| formula | symmetry | functional | result | measured |
|---|---|---|---|---|
| LaIr2Si2 | P4/nmm | DFT (r2SCAN) | electron phonon coupling lambda 0.62; three lowest branches share of lambda 39 %; superconducting temperature 2.4 K; superconducting temperature anisotropic 2.6 K; superconducting temperature by McMillan's formula 2.8 K; superconducting temperature by Allen and Dynes formula 2.9 K | superconducting temperature 1.56 K |
| YTiPt6 | P4/mmm | PBEsol with spin–orbit coupling | electron phonon coupling lambda 0.17; three lowest branches share of lambda 25 %; superconducting temperature 0.00 K; superconducting temperature anisotropic 0.00 K; Sommerfeld coefficient with phonon enhancement 9.9 mJ/(K² mol of formula units); states of both spins at Fermi level 0.45 per eV per atom | - |
| Ti2ZnN MAX phase | - | DFT (r2SCAN) | electron phonon coupling lambda 0.46; three lowest branches share of lambda 44 %; superconducting temperature 0.75 K; superconducting temperature anisotropic 2.4 K; superconducting temperature by McMillan's formula 0.97 K; superconducting temperature by Allen and Dynes formula 0.99 K | - |
| CaNi2Zn3 | P6/mmm | DFT (r2SCAN) | electron phonon coupling lambda 0.32; three lowest branches share of lambda 11 %; superconducting temperature 0.00 K; superconducting temperature anisotropic 0.00 K; Sommerfeld coefficient with phonon enhancement 11 mJ/(K² mol of formula units); states of both spins at Fermi level 0.56 per eV per atom | - |
| ScOsGe | P-62m | PBEsol with spin–orbit coupling | electron phonon coupling lambda 0.37; three lowest branches share of lambda 26 %; superconducting temperature 0.16 K; superconducting temperature anisotropic 0.34 K; superconducting temperature by McMillan's formula 0.18 K; superconducting temperature by Allen and Dynes formula 0.19 K | - |
| V6SnSb | Pm-3 | DFT (r2SCAN) | electron phonon coupling lambda 1.02; three lowest branches share of lambda 31 %; superconducting temperature 13 K; superconducting temperature anisotropic 13 K; superconducting temperature by McMillan's formula 13 K; superconducting temperature by Allen and Dynes formula 14 K | - |
| FeRh4Si2 | R-3m | DFT (PBEsol) | electron phonon coupling lambda (carriers by spin, minority) 0.053; transport electron phonon coupling (carriers by spin, minority) 0.047 | - |
| Pd5HgAs | P4/mmm | PBEsol with spin–orbit coupling | electron phonon coupling lambda 0.19; three lowest branches share of lambda 27 %; superconducting temperature 0.00 K; superconducting temperature anisotropic 0.00 K; Sommerfeld coefficient with phonon enhancement 7.2 mJ/(K² mol of formula units); states of both spins at Fermi level 0.37 per eV per atom | - |
| SrRuB | P4/nmm | DFT (r2SCAN) | electron phonon coupling lambda 0.34; three lowest branches share of lambda 12 %; superconducting temperature 0.00 K; superconducting temperature anisotropic 0.81 K; Sommerfeld coefficient with phonon enhancement 5.3 mJ/(K² mol of formula units); states of both spins at Fermi level 0.56 per eV per atom | - |
| Ca2Ni2Rh | Immm | DFT (r2SCAN) | electron phonon coupling lambda 0.14; three lowest branches share of lambda 32 %; superconducting temperature 0.00 K; superconducting temperature anisotropic 0.00 K; Sommerfeld coefficient with phonon enhancement 5.2 mJ/(K² mol of formula units); states of both spins at Fermi level 0.39 per eV per atom | - |
| Y4ZnS3 | I4/mmm | DFT (r2SCAN) | electron phonon coupling lambda 0.18; three lowest branches share of lambda 14 %; superconducting temperature 0.00 K; superconducting temperature anisotropic 0.00 K; Sommerfeld coefficient with phonon enhancement 6.6 mJ/(K² mol of formula units); states of both spins at Fermi level 0.29 per eV per atom | - |
| Zr5Si3N | P63/mcm | DFT (r2SCAN) | electron phonon coupling lambda 0.45; three lowest branches share of lambda 40 %; superconducting temperature 0.53 K; superconducting temperature anisotropic 0.58 K; superconducting temperature by McMillan's formula 0.67 K; superconducting temperature by Allen and Dynes formula 0.68 K | - |